First-principles data

## triclinic C24H12I4N2 [P-1]
r²SCAN+rVV10 results
calculated min. direct gap: 2.19 eV
bandgap calculated with spin–orbit coupling (SOC): 2.05 eV

## monoclinic ZnSc2F8 [C2/m]
HSE06 results
calculated min. direct gap: 8.49 eV
bandgap calculated with spin–orbit coupling (SOC): 8.32 eV

## monoclinic TlCo3O6 [C2/m]
HSE06 results
calculated min. direct gap: 2.62 eV
bandgap calculated with spin–orbit coupling (SOC): 2.48 eV

## monoclinic strontium aluminum fluoride (SrAlF5) [P21/c]
HSE06 results
calculated min. direct gap: 9.83 eV
bandgap calculated with spin–orbit coupling (SOC): 9.82 eV

## monoclinic K3GdF6 [P21/c]
HSE06 results
calculated min. direct gap: 8.34 eV

## rhombohedral NaClF2 [R-3m]
r2SCAN results
calculated min. direct gap: 2.88 eV

## tetragonal RaHBr [P4/nmm]
HSE06 results
calculated min. direct gap: 4.35 eV
bandgap calculated with spin–orbit coupling (SOC): 4.31 eV
calculated minimum direct band gap with spin-orbit coupling: 4.31 eV

## monoclinic Na2V3F8 [C2/m]
r²SCAN+U results
calculated min. direct gap: 2.52 eV

## SrAl2O4 [P6122]
HSE06 results
calculated min. direct gap: 5.67 eV
bandgap calculated with spin–orbit coupling (SOC): 5.67 eV
measured: SrAl2O4 (P21): optical gap = 6.5 eV (onset of fundamental absorption in VUV spectra)

## tetragonal Ra2YUO6 [I4/m]
HSE06 results
calculated min. direct gap: 4.05 eV

## triclinic KCuAuBr6 [P1]
HSE06 results
calculated min. direct gap: 1.91 eV
bandgap calculated with spin–orbit coupling (SOC): 1.83 eV

## orthorhombic Cs2MgBr3Cl [Immm]
HSE06 results
calculated min. direct gap: 5.46 eV
bandgap calculated with spin–orbit coupling (SOC): 5.26 eV

## 6H-zinc selenide
GW (G0W0@r²SCAN) results
calculated min. direct gap: 2.70 eV
quasiparticle weight at the valence band maximum: 0.78
Z(CBM): 0.81
bandgap calculated with spin–orbit coupling (SOC): 2.58 eV
calculated minimum direct band gap with spin-orbit coupling: 2.58 eV
measured: ZnSe (F-43m): band gap = 2.67 eV (300 K, direct); ZnSe (cubic, F-43m): band gap = 2.67 eV (300 K)

## orthorhombic SrCaHgP2 [Cmc21]
HSE06 results
calculated min. direct gap: 1.20 eV
bandgap calculated with spin–orbit coupling (SOC): 1.20 eV
calculated minimum direct band gap with spin-orbit coupling: 1.20 eV

## K4Na2BiAs [P-6m2]
HSE06 results
calculated min. direct gap: 0.45 eV
bandgap calculated with spin–orbit coupling (SOC): 0.00 eV

## tetragonal Sr3CaMn2O5S2 [I-4m2]
HSE06 results
calculated min. direct gap: 2.90 eV